Computed values

r2SCAN + SOC gives electrons in 10H-SiC in P3m1 a 300 K Seebeck coefficient when doped to 1e+18 carriers per cubic centimeter of -507 μV/K, a 300 K Seebeck coefficient when doped to 1e+19 carriers per cubic centimeter of -311 μV/K, a 300 K Seebeck coefficient when doped to 1e+20 carriers per cubic centimeter of -130 μV/K and a 300 K Seebeck coefficient when doped to 1e+21 carriers per cubic centimeter of -27 μV/K. r2SCAN gives Ba2AuGa4Al3 in P-4m2 an abs(CQ) for Au of 73.0 MHz and a highest NQR transition frequency for Au of 36.5 MHz. r2SCAN + SOC predicts that hexagonal Ga2FeMg6 in P-62m has a μ_orb of Fe (spins ∥ c) of 0.075 Bohr magnetons and a Fe orbital moment for magnetization along the a axis of 0.073 Bohr magnetons. evGW0 predicts that monoclinic ordered Ba0.6Sr0.4TiO3 in C2/m (on the r2SCAN structure) has a calculated smallest direct gap of 3.73 eV. When Ba0.6Sr0.4TiO3 (alloy, Pm-3m) is measured, the smallest direct gap is 3.55 eV (film, optical transmission). r2SCAN with HSE06 band edges gives a Nb_Ti center in triclinic ordered Hf0.5Ti0.5O2 in P-1 (in the growth that favours it most) a formation energy (charge +1, Fermi level at VBM) of -3.42 eV and a formation energy (charge 0, Fermi level at VBM) of 0.70 eV. r2SCAN predicts that tetragonal Sn3Au in I4/mmm has an Au-site Vzz of -25.0 ×10²¹ V/m², an asymmetry parameter of the electric field gradient at Au of 0.00, an abs(CQ) for Au of 331 MHz and a highest NQR transition frequency for Au of 165 MHz. r2SCAN gives B3 ZnO a Raman efficiency of the strongest peak of 6.2 ×10⁻⁹ per cm per sr and a total Raman efficiency S_tot of 6.2 ×10⁻⁹ per cm per sr. r2SCAN predicts that monoclinic NaBS2O8 in P2/c (at 300 K) has a 50% thermal conductivity accumulation frequency of 77 1/cm. r2SCAN gives Zr3Cu on amorphous SiO2 (remark: a learned potential made the glass) an unrelaxed work of separation of 1.908 J m-2. r2SCAN+rVV10 with HSE06 band edges predicts that BeO(11-20) on top of PbTe(110) (remark: this method missed its lab check) has a conduction band offset Ec(BeO) − Ec(PbTe) of 5.58 eV. r2SCAN+rVV10 shifted to the HSE06 gap predicts that orthorhombic InKSe in Cmcm has a calculated absorption edge offset above Eg of 0.08 eV and an α at 589 nm (direct transitions only) of 20 per μm. r2SCAN + SOC gives orthorhombic Ni10ZrSr in Pmmm a magnetocrystalline anisotropy constant of 0.40 MJ/m³, a MAE of 0.040 meV per magnetic atom, an anisotropy field Ba of 3.7 T, a magnetic hardness parameter κ of 2.57 and an upper bound on (BH)_max of 15 kJ/m³.